DFT results

Within DFT-HSE06, Sr2Cu2CoO2S2 (space group I4/mmm) is found to have a maximum local magnetic moment of 2.49 μB, a J$_{s}$ of 0.00 T and a lowest energy among non-FM spin configurations, referenced to FM of -91 meV per magnetic atom. In the lab, it shows an ordered moment of 3.8 μB (for Co, 5 K, powder neutron diffraction).
Within r2SCANh, Sr7Mg16NiP16 (space group Cm) is found to have a maximum local magnetic moment of 1.46 μB, a J$_{s}$ of 0.00 T and a lowest energy among non-FM spin configurations, referenced to FM of -5 meV per magnetic atom.
Ti$_{2}$VO$_{5}$ (space group Cc) was studied in r2SCANh, where its maximum local magnetic moment equals 1.90 μB, its J$_{s}$ equals 0.00 T and its lowest energy among non-FM spin configurations, referenced to FM equals -30 meV per magnetic atom.
MnGaAl (space group P4/nmm) was studied in DFT-r2SCAN, where its maximum local magnetic moment equals 3.25 μB, its J$_{s}$ equals 0.00 T, its Fermi-level spin polarization magnitude equals 0.00 % and its lowest energy among non-FM spin configurations, referenced to FM equals -19 meV per magnetic atom.
Within r2SCANh, Mg$_{7}$Hg$_{8}$RhO$_{16}$ (space group C2/m) is found to have a maximum local magnetic moment of 0.08 μB and a J$_{s}$ of 0.02 T.
Within DFT-r2SCAN, Zr$_{2}$Co$_{2}$Zn (space group Immm) is found to have a maximum local magnetic moment of 0.93 μB, a J$_{s}$ of 0.00 T, a Fermi-level spin polarization magnitude of 0.00 % and a lowest energy among non-FM spin configurations, referenced to FM of -7 meV per magnetic atom.
Pb$_{23}$Sn$_{8}$NbTe$_{32}$ (space group Cm) was studied in r2SCAN+rVV10 (remark: the magnetic order is undecided), where its maximum local magnetic moment equals 2.08 μB, its J$_{s}$ equals 0.02 T, its Fermi-level spin polarization magnitude equals 36 % and its lowest energy among non-FM spin configurations, referenced to FM equals 2 meV per magnetic atom.
Sr$_{32}$HfV$_{7}$N$_{32}$ (space group P1) was studied in HSEsol (remark: the magnetic order is undecided), where its maximum local magnetic moment equals 0.03 μB and its J$_{s}$ equals 0.01 T.
CuTi$_{8}$Sn$_{7}$F$_{48}$ (space group I4/mmm) was studied in PBE0 (remark: the magnetic order is undecided), where its maximum local magnetic moment equals 0.85 μB and its J$_{s}$ equals 0.01 T.
Within DFT-r2SCAN, Ce$_{2}$FeO$_{5}$ (space group Pnma) is found to have a maximum local magnetic moment of 3.64 μB, a J$_{s}$ of 0.00 T and a lowest energy among non-FM spin configurations, referenced to FM of -105 meV per magnetic atom.
Within DFT-r2SCAN, Zr$_{6}$Rh$_{7}$Al$_{16}$ (space group Fm$\bar{3}$m) (remark: the magnetic order is undecided) is found to have a maximum local magnetic moment of 0.16 μB, a J$_{s}$ of 0.00 T, a Fermi-level spin polarization magnitude of 0.00 % and a lowest energy among non-FM spin configurations, referenced to FM of -1 meV per magnetic atom.
Within DFT-r2SCAN, ZrNi3Ge2 (space group C2/m) (remark: the magnetic order is undecided) is found to have a maximum local magnetic moment of 0.24 μB, a J$_{s}$ of 0.00 T, a Fermi-level spin polarization magnitude of 0.00 % and a lowest energy among non-FM spin configurations, referenced to FM of -2 meV per magnetic atom.
FeRh$_{2}$Te$_{4}$ (space group C2/m) was studied in r2SCAN+rVV10, where its maximum local magnetic moment equals 3.08 μB, its J$_{s}$ equals 0.00 T, its Fermi-level spin polarization magnitude equals 0.00 % and its lowest energy among non-FM spin configurations, referenced to FM equals -79 meV per magnetic atom.
V$_{6}$O$_{13}$ (space group Cm) was studied in r2SCAN+U (remark: the magnetic order is undecided), where its maximum local magnetic moment equals 0.94 μB, its J$_{s}$ equals 0.21 T, its Fermi-level spin polarization magnitude equals 100 % and its lowest energy among non-FM spin configurations, referenced to FM equals 1 meV per magnetic atom.
Within r2SCANh, NbSi$_{15}$B$_{8}$P$_{8}$ (space group C2) is found to have a maximum local magnetic moment of 0.40 μB, a J$_{s}$ of 0.00 T and a lowest energy among non-FM spin configurations, referenced to FM of -2 meV per magnetic atom.
MnPd$_{3}$Cu$_{4}$ (space group Pmm2) was studied in DFT-r2SCAN (remark: the magnetic order is undecided), where its maximum local magnetic moment equals 4.04 μB, its J$_{s}$ equals 0.49 T, its Fermi-level spin polarization magnitude equals 9 % and its lowest energy among non-FM spin configurations, referenced to FM equals 4 meV per magnetic atom.
Within DFT-HSE06, fergusonite GdTaO$_{4}$ (space group C2/c) (remark: the magnetic order is undecided) is found to have a maximum local magnetic moment of 6.88 μB, a J$_{s}$ of 0.00 T and a lowest energy among non-FM spin configurations, referenced to FM of -1 meV per magnetic atom. In experiments on it, the saturation moment per atom is 1.147 μB (powder, saturating magnetisation at 2 K and 9 T).
Ba$_{2}$GdO$_{4}$ (space group I4/mmm) was studied in DFT-r2SCAN, where its maximum local magnetic moment equals 6.64 μB, its J$_{s}$ equals 0.54 T, its Fermi-level spin polarization magnitude equals 100 % and its lowest energy among non-FM spin configurations, referenced to FM equals 16 meV per magnetic atom.
Y$_{2}$Mn$_{3}$RuGe$_{4}$ (space group P$\bar{4}$m2) was studied in DFT-r2SCAN, where its maximum local magnetic moment equals 3.56 μB, its J$_{s}$ equals 0.20 T, its Fermi-level spin polarization magnitude equals 14 % and its lowest energy among non-FM spin configurations, referenced to FM equals -95 meV per magnetic atom.
Within DFT-r2SCAN, Bi$_{4}$Ge$_{5}$IrO$_{18}$ (space group Pm) (remark: the magnetic order is undecided) is found to have a maximum local magnetic moment of 0.37 μB, a J$_{s}$ of 0.03 T and a lowest energy among non-FM spin configurations, referenced to FM of 0.0 meV per magnetic atom.
Within r2SCAN+rVV10, GaCrTeO$_{6}$ (space group P4$_{2}$nm) is found to have a maximum local magnetic moment of 2.39 μB, a J$_{s}$ of 0.00 T and a lowest energy among non-FM spin configurations, referenced to FM of -4 meV per magnetic atom.
LiRh (space group P$\bar{6}$m2) was studied in r2SCAN+rVV10 (remark: the magnetic order is undecided), where its maximum local magnetic moment equals 0.36 μB, its J$_{s}$ equals 0.00 T, its Fermi-level spin polarization magnitude equals 0.00 % and its lowest energy among non-FM spin configurations, referenced to FM equals -3 meV per magnetic atom.
Within DFT-r2SCAN, Co$_{13}$Pt$_{3}$ (space group P$\bar{6}$m2) is found to have a maximum local magnetic moment of 2.06 μB, a J$_{s}$ of 1.59 T, a Fermi-level spin polarization magnitude of 68 % and a lowest energy among non-FM spin configurations, referenced to FM of 124 meV per magnetic atom.
LaPdSn (space group P63/mmc) was studied in DFT-r2SCAN, where its maximum local magnetic moment equals 0.11 μB, its J$_{s}$ equals 0.07 T, its Fermi-level spin polarization magnitude equals 27 % and its lowest energy among non-FM spin configurations, referenced to FM equals 5 meV per magnetic atom.